rhombohedral Mo₂Au₂CoTe₅ [R3̄m]
functional: r2SCAN+rVV10
average volume per atom: 23.6 Å3/atom

hexagonal Zn₃O₂Se [P6̄2m]
functional: r2SCAN+rVV10
average volume per atom: 16.3 Å3/atom

hexagonal Zn₃FeTi₂ [P6₃/mmc]
functional: r2SCAN meta-GGA
average volume per atom: 14.4 Å3/atom

orthorhombic Ga₂CoMn₃ [Cmmm]
functional: r2SCAN meta-GGA
average volume per atom: 13.7 Å3/atom

NiV2O4 [Imma]
functional: r2SCAN+U
average volume per atom: 10.6 Å3/atom

rhombohedral HfMnCu₂S₄ [R3̄m]
functional: r2SCAN+rVV10
average volume per atom: 17.8 Å3/atom

orthorhombic Ni₈Mn₇TaAs₈ [Pmm2]
functional: r2SCAN meta-GGA
average volume per atom: 14.9 Å3/atom

trigonal TiGaN [P3m1]
functional: r2SCAN meta-GGA
average volume per atom: 12.9 Å3/atom

Al2Se3 [Cc], no spin
functional: r2SCAN+rVV10
average volume per atom: 24.8 Å3/atom
measured: Al2Se3 (Cc): volume = 24.63 Å³/atom (diffraction)

tetragonal CoMg₂Se₃ [P4/nmm]
functional: r2SCAN+rVV10
average volume per atom: 20.0 Å3/atom

orthorhombic InRu₂Sb₅ [Cmc2₁]
functional: r2SCAN+rVV10
average volume per atom: 21.8 Å3/atom

tetragonal Fe₂CuAgTe₄ [I4̄]
functional: r2SCAN+rVV10
average volume per atom: 27.4 Å3/atom

tetragonal hafnium sesquioxide [P4̄m2], nonmagnetic calculation
functional: r2SCAN meta-GGA
average volume per atom: 11.0 Å3/atom

monoclinic Fe₂GeO₅ [P2/m]
functional: HSE06 hybrid DFT
average volume per atom: 12.3 Å3/atom

triclinic MoZrO₅ [P1̄]
functional: r2SCAN+rVV10
average volume per atom: 13.6 Å3/atom

monoclinic Ta₃TiN₆ [C2]
functional: r2SCAN meta-GGA
average volume per atom: 11.8 Å3/atom